iron monoboride (001) surface [Pnma], 4.0 Å thick film
functional: revPBE
calculated band gap: 0.00 eV
observed: bulk FeB (Pnma): band gap = 0 eV (a metal, no gap)

wurtzite InN [P63mc], (11-20) surface, 9.0 Å film
functional: B3LYP
calculated band gap: 1.43 eV
observed: bulk InN (P63mc): band gap = 0.7 eV (photoluminescence)

α-anhydrous magnesium chloride [R3̄m], sheet, number of layers: 3
functional: PBE+D3(BJ)
calculated band gap: 5.82 eV
observed: bulk MgCl2 (R-3m): band gap = 9.2 eV

Zr₃CN [R3̄]
functional: DFT-LDA
calculated band gap: 0.00 eV